DFT results

* Ba2RhO4 (space group I4/mmm): r2SCAN (remark: the magnetic order is undecided) magnetic moment 0.2 μB/atom
* Y7Pd3 (space group P63mc), no spin: r2SCAN volume per atom 27 Å³ per atom
* tetragonal Ba3Sc2Te2O12 (001) (space group P-4m2): r2SCAN (remark: may be polar) surface energy 1.1 J/m^2
* cubic gadolinium pyrogermanate, compare: structure: LDA LDA equilibrium volume 11.02 Å³ per atom, E_f (LDA) -2.932 eV atom⁻¹, highest LDA on-site magnetic moment 6.70 μ_B; vs experiment: Gd2Ge2O7 (P1): volume 13.02 Å³/atom (diffraction)
* trigonal Ag2InAlO4 (space group P-3m1): r2SCAN calculated E_gap 1.1 eV
* tetragonal Cs2NaGdHF5 (space group I4mm): r2SCAN+U ΔSCF, scaled to measurement estimated position of the lowest-energy 4f–5d absorption of trivalent cerium 3.42 eV
* orthorhombic TaRhGe (space group Pnma): r2SCAN magnetic moment 0.0 μB/atom
* cubic Bi4Si3Se12 (310) (space group I-43d): r2SCAN (remark: perhaps lowered by a distortion) surface energy 0.2 J/m^2
* tetragonal Mg8OsAu8Sn10 (space group I-4m2): PBEsol volume per atom 22 Å³ per atom
* tetragonal Mo7Tc2Pb (space group P4/nmm): r2SCAN+rVV10 theoretical density 10.80 g/cm³, energy relative to competing phases 54 meV atom⁻¹, atomization energy per atom 5.79 eV atom⁻¹, N(EF) 0.59 per eV per atom
* orthorhombic PbCdRu2O7 (space group Imma): r2SCAN bulk elastic modulus 160 GPa
* cubic LaYPb6 (space group Fm-3m): r2SCAN formation energy -0.5 eV atom⁻¹
* hexagonal MgNi3B2 (space group P6222): r2SCAN bulk elastic modulus 208 GPa
* CsFe4Al7O17 (space group P63/mmc): r2SCAN+U largest local moment 3.84 μ_B, magnetization 0.00 T, energy change from FM to the most stable non-FM ordering -70 meV per magnetic atom
* orthorhombic TiMoBC (space group Cmcm): r2SCAN bulk elastic modulus 282 GPa
* rhombohedral Ti2TcFe (0001) (space group R-3m): r2SCAN surface energy 2.6 J/m^2
* rhombohedral thallium bismuth sulfide (space group R-3m): HSEsol calculated smallest direct gap 0.70 eV, theoretical density 7.56 g/cm³, energy relative to competing phases -16 meV atom⁻¹; vs experiment: band gap 0.4 eV
* triclinic Ge5O8(OH)4 (space group P-1): r2SCAN+rVV10 formation energy -1.6 eV atom⁻¹
* beta-Y2Si2O7 (space group C2/m), (132) surface: r2SCAN surface energy 1.2 J/m^2
* Li2Mg3Al2Te2Se5 (space group P-3m1): r2SCAN formation energy -1.2 eV atom⁻¹
* hexagonal NaZr4Al3C5Sb2 (space group P-6m2): r2SCAN theoretical density 5.56 g/cm³, energy relative to competing phases 55 meV atom⁻¹, atomization energy per atom 5.83 eV atom⁻¹, N(EF) 0.32 per eV per atom
* orthorhombic Y4SiN4 (space group Cmcm): r2SCAN volume per atom 15 Å³ per atom
* SrAg2O2 (space group I41/amd): r2SCAN bulk elastic modulus 75 GPa
* hexagonal Sr2Cu3NbO6 (space group P63/mcm): HSE06 calculated E_gap 2.8 eV